crystal & space group & system & method & remark & result & measured \\
\hline
SnAgAu$_{2}$ & P$\bar{6}$m2 & - & SevenNet-l3i5 (machine-learned potential) & - & ΔE$_{f}$ 0.01 eV atom⁻¹ & - \\
B$_{4}$N$_{3}$P & Cm & +1.5% biaxial (001) strain at constant perpendicular cell length & GGA-PBEsol & - & hole effective mass m$_{h}$* harmonically averaged over directions 0.358 mₑ; ΔE vs. the undeformed cell 7.131 meV per atom; ⟨σ$_{∥}$⟩ (tension positive) 10.31 GPa & - \\
YSc2In2N5 & R3m & - & GGA-PBE & - & lattice parameter a 3.329 Å; unit-cell edge length c 39.90 Å; theoretical density 6.226 g/cc; average nearest-neighbor distance 2.314 Å & - \\
AlTa & P4/mmm & - & GGA-PBEsol & - & minimum optical phonon frequency ω$_{min}$ at the Γ point (imaginary modes negative) 218.0 cm-1 & - \\
Na2FeO4 & Cmcm & -2.4% biaxial strain in the (001) plane, other dimensions held & GGA-PBE & - & average nearest-neighbor distance 1.845 Å; shortest Fe nearest-neighbour distance 1.640 Å; longest Fe–X distance (X = first-shell neighbor) 1.662 Å & - \\
AlGa$_{3}$In$_{2}$P$_{6}$ & Cm & - & GGA-PBEsol & - & cell volume per atom 21.8 Å3/atom & - \\
GaInN$_{2}$ & P3m1 & under biaxial strain of -1.5% in the (0001) plane & LDA & - & lattice parameter a 3.274 Å; unit-cell edge length c 5.510 Å; theoretical density 6.899 g/cc; average nearest-neighbor distance 1.966 Å; shortest In nearest-neighbour distance 2.076 Å; longest In–X distance (X = first-shell neighbor) 2.145 Å & - \\
Nb$_{2}$SrBa$_{3}$O$_{9}$ & P6$_{3}$/mmc & - & GGA-PBEsol & - & cell volume per atom 16.4 Å3/atom & volume 16.33 Å³/atom (diffraction) \\
Sn$_{2}$ZrBa$_{3}$O$_{9}$ & P4/mmm & [001] axis strained uniaxially by +0.5% & PET-OMat-S+D3(BJ) (machine-learned potential) & - & ΔE vs. the undeformed cell 0.262 meV per atom; σ (uniaxial, tension positive) 1.153 GPa & - \\
CrMgK$_{2}$F$_{6}$ & I4/mmm & at 2.5 gigapascals & PBE0 & - & net magnetic moment μ 0.40 Bohr magnetons per atom & - \\
SiSb & P63/mmc & - & GGA-PBEsol & - & G$_{Hill}$ 25.10 GPa; Young's modulus E in the Hill approximation 66.31 GPa; ΔE relative to P$\bar{6}$m2 -246.6 meV per atom; ν$_{VRH}$ 0.321 & - \\
SiGe & P$\bar{3}$m1 & +2.4% biaxial (0001) strain at constant perpendicular cell length & GFN1-xTB (tight binding) & without LO-TO splitting & highest Γ-point phonon frequency 380 cm-1 & Si0.5Ge0.5 (diamond-type random alloy, Fd-3m): highest zone-centre phonon 490 cm⁻¹ (film, 300 K, Raman scattering) \\